Computed values

Crystal & Symmetry & Case & Method & Remark & Result & experiment \\
\hline
ordered WS$_{1.5}$Se$_{0.5}$ & No. 1 & Te atom occupying a S lattice site (site 2 of 3), 1/18 substitution & r2SCAN+D3(BJ) & - & calculated largest E$_g$ near the Fermi energy 1.156 eV; calculated electronic gap between occupied and empty levels 1.156 eV & - \\
ordered Zr$_{0.5}$Ti$_{0.5}$GeO$_4$ & No. 35 & - & RS-DDH & - & calculated largest E$_g$ near the Fermi energy 3.898 eV; calculated electronic gap between occupied and empty levels 3.898 eV & - \\
Mg2Cd2STe3 & Pm & Cl substituting for S, 1 in 4 & HSE06 hybrid DFT & doubtful: the k-mesh, or the interpolation on it, may be too coarse & calculated largest E$_g$ near the Fermi energy 1.737 eV & - \\
orthorhombic CaTiO$_3$ & - & Mg atom occupying a Ca lattice site, 1/8 substitution & GW (G₀W₀@r2SCAN) & - & calculated largest E$_g$ near the Fermi energy 4.228 eV; calculated electronic gap between occupied and empty levels 4.228 eV & undoped CaTiO3 (orthorhombic perovskite, Pnma): band gap 3.62 eV (powder, 300 K, UV-vis diffuse reflectance) \\